{"formula": "tetragonal BiTaO₄", "sg": "I4₁/amd", "lab value": "BiTaO4 (Pnna): volume = 13.72 Å³/atom (diffraction)", "xc": "DFT (PBEsol)", "V/N [A^3/atom]": 15.6}